Computed values

We ran DFT (PBEsol) on Sn2GeSiO8 (I-4) and found that its formation energy from the elements is -1.9 eV atom⁻¹.

When Rb6OBr4 (R-3c) is calculated with r2SCAN meta-GGA, the formation energy from the elements is -1.8 eV atom⁻¹.

We ran DFT (PBE) on Ta3VS10 (Pmm2) and found that its near-Fermi-level density of states (DOS, window half-width ≈ 0.4 eV) is 0.461 states/eV per atom.

When TaNbCN (P3m1) is calculated with PET-MAD-S 1.6 (machine-learned potential), the mean atomic volume is 14 Å³ per atom.

We ran MACE-MPA-0 (machine-learned potential) on TiMoN2 (P4/mmm) (remark: without LO-TO splitting) and found that its top zone-centre optical mode is 424 cm^-1.

Measurements on Si3N4 (P63/m) find an electronic permittivity of 4. We ran r2SCAN meta-GGA on β-silicon nitride (started as P63/m) and found that its average electronic part of the relative permittivity is 4.038.

As measured, PbWO4 (I41/a) has an optical gap of 4.2 eV (room-temperature reflectance maximum). When scheelite-type lead tungstate is calculated with DFT (PBEsol), the calculated electronic band gap is 3.2 eV.

When TaWMoS6 (P3m1) (+1.5% biaxial strain in the (0001) plane) is calculated with DFT-LDA, the calculated electronic band gap is 0.0 eV.

We ran DFT-LDA on Mg3ZnO4 (R-3m) and found that its mean atomic volume is 9 Å³ per atom.

When Ga3P2N (Cc) is calculated with r2SCAN meta-GGA, the calculated minimum direct energy gap is 1.473 eV.

When Nb3Mn8Al (P3m1) (-2% biaxial strain in the (0001) plane) is calculated with DFT (PBE), the mean atomic volume is 13 Å³ per atom.

When PtAgCuAl (Pmmm) (-1.6% uniaxial strain along [010]) is calculated with r2SCAN meta-GGA, the mean atomic volume is 14 Å³ per atom.